First-principles data

Formula	Symmetry	Case	Functional	Remark	Result	experiment
tetragonal BaMgGa2Al	I-4m2	-	HSE06	without LO-TO splitting	ω_max(Γ) 237 cm-1	-
rhombohedral Li7TaO6	R3	uniaxial [0001] strain of +2.4%, laterally clamped	QSGW	-	theoretical band-gap energy 8.16 eV	-
rhombohedral Ga4AlAs5	R3m	-	PBEsol	-	reciprocal of the direction-averaged inverse hole effective mass 0.094 m_e; Hill shear modulus 42.43 GPa; Hill-averaged Young's modulus 105.8 GPa; ν (Hill average) 0.247; empirical Vickers hardness estimate 6.407 GPa	-
hexagonal V2Ru3Ir3	P-6m2	-	PET-MAD-S 1.6 (machine-learned potential)	-	elastic stiffness constant C44 108.4 GPa; ν (Hill average) 0.285; polycrystalline longitudinal sound velocity 5.338 km/s; S-wave velocity of the polycrystalline material 2.928 km/s; elastic-constant Debye temperature T_D 406.6 K	-
ferroelectric LiTaO3	R3c	-	r2SCAN+D3(BJ)-ATM	-	E_form -2.97 eV/atom	formation enthalpy -1419.2 kJ/mol (hexagonal, 298 K)
rhombohedral CaIn2TiO6	R3	-	MACE-MPA-0+D3(BJ) (machine-learned potential)	-	lowest optical phonon frequency at Γ (imaginary shown as negative) 121.4 cm-1	-
BaHfSb2O8	C2/m	-	r2SCAN	-	crystallographic density D_x 5.559 g cm⁻³; average nearest-neighbor distance 1.956 Å; lattice parameter a 8.667 Å; unit-cell edge length b 5.943 Å; lattice constant c 7.986 Å; conventional unit cell angle β 93.41 °	-
Nb4AuAlC2	P-6m2	-	PET-MAD-S 1.6 (machine-learned potential)	-	elastic stiffness constant C44 89.47 GPa; ν (Hill average) 0.299; polycrystalline longitudinal sound velocity 5.773 km/s; S-wave velocity of the polycrystalline material 3.091 km/s; elastic-constant Debye temperature T_D 419.7 K	-
Al3P2Sb	Cm	-	PBEsol	-	E_form -0.36 eV/atom	-
triclinic As4TeSe3Cl4	P1	-	rVV10	-	effective mass of electrons 0.31 m_e	-
trigonal SrMg2N2	P-3m1	+1.5% axial strain in the [1-100] direction	r2SCAN	-	theoretical band-gap energy 2.37 eV	-
monoclinic In2Ga5Sb4As3	Cm	-	LDA	doubtful: it includes the strain energy of another functional's geometry	E_form -0.16 eV/atom	-
rhombohedral Pb5Se4Te	R-3m	biaxially strained by +2% in the (0001) plane, cell otherwise fixed	PBEsol	without LO-TO splitting	ω_max(Γ) 136 cm-1	-
tetragonal Y2Sc2CAs2	I4/mmm	-	r2SCAN	-	DOS within ~0.2 eV of E_F 0.818 states/eV per atom	-
tetragonal Sr2InO3F	P4/nmm	-	optB86b-vdW	-	reciprocal of the direction-averaged inverse hole effective mass 0.850 m_e	-
hexagonal AuIrO2	P63/mmc	lattice parameters set to AuAlO2 values	HSE06	-	theoretical smallest direct gap 2.614 eV	-
orthorhombic RbBa2TaO5	Immm	-	PET-OMat-S (machine-learned potential)	-	Hill shear modulus 34.81 GPa; Hill-averaged Young's modulus 91.21 GPa; ν (Hill average) 0.310; polycrystalline longitudinal sound velocity 4.512 km/s; S-wave velocity of the polycrystalline material 2.367 km/s; elastic-constant Debye temperature T_D 298.3 K	-
TaZrCN	R3m	-	PBEsol+SOC	-	DOS within ~0.2 eV of E_F 0.305 states/eV per atom; Fermi-surface average of v_F 7.279 10⁵ m/s	-
zinc blende MgTe	-	+2.4% axial strain in the [110] direction	LDA	-	volume per atom 32.4 Å3/atom	unstrained MgTe (P63mc): volume 33.00 Å³/atom (diffraction)
tetragonal CoPt8	I4/mmm	P = 5 GPa	LDA (VWN)	-	DOS within ~0.2 eV of E_F 1.433 states/eV per atom; spin polarization around the Fermi energy -34.60 %; largest single-site spin moment (m_max) 2.058 μB	-
Sc2AgAl	Cmcm	-	HISS	-	theoretical band-gap energy 0.00 eV	-
tetragonal SrAg2P4	I4/mmm	lattice parameters set to SrPd2P4 values	r2SCAN	-	average nearest-neighbor distance 2.373 Å; average nearest-neighbor distance at the 4-coordinate Ag site 2.405 Å	-
hexagonal Mg2CdO3	P-6m2	lattice parameters set to Mg2ZnO3 values	SCAN+rVV10	-	theoretical band-gap energy 1.73 eV	-
ScPdGa5	P4/mmm	-	HISS	without LO-TO splitting	ω_max(Γ) 254 cm-1	-